In2AlSb3 in I-4m2
functional: DFT-PBEsol
elastic-constant Debye temperature TD: 218.2 K

ThNi2 in Fd-3m
functional: MACE-MPA-0 (machine-learned potential)
ΔHf: -0.35 eV per atom

In3PAs2 in P3m1, -1.5% biaxial strain in the (0001) plane
functional: GFN1-xTB (tight binding)
cell volume per atom: 27.1 Å3/atom

alpha-germanium(II) telluride
functional: DFT-PBEsol
polycrystalline shear modulus in the Voigt-Reuss-Hill approximation: 30.30 GPa
VRH-averaged elastic modulus E: 73.00 GPa
elastic modulus C11: 99.98 GPa
elastic modulus C12: 18.45 GPa
elastic modulus C13: 24.12 GPa
expt.: shear modulus 20 GPa (resonant ultrasound spectroscopy at room temperature), Young's modulus 58.5 GPa (rhombohedral, ceramic, 300 K, derived from ultrasonic sound velocities)